Computed values

HSE06 gives the (010) surface of Mn2ZrWO8 [Cmmm] (10.5 Å film) (remark: not the ground state) a theoretical Eg of 2.4 eV.

r2SCAN+SOC gives a (10-10) slab of tantalum hemicarbide [P-31m, trigonal] (7.8 Å thick) (remark: doubtful: it includes the strain energy of another functional's geometry) an E_surf of 3.5 J/m^2.

HSE06+D3 gives CuC4N2H4Cl2 [C2/m, monoclinic] a volume of 12 Å3/atom. Experiment gives CuC4N2H4Cl2 (C2/m) a volume of 11.66 Å³/atom (293 K, diffraction).

MACE-MPA-0 (machine-learned potential) predicts that V5MoMn4 [P4/mmm, tetragonal] has a volume of 12 Å3/atom.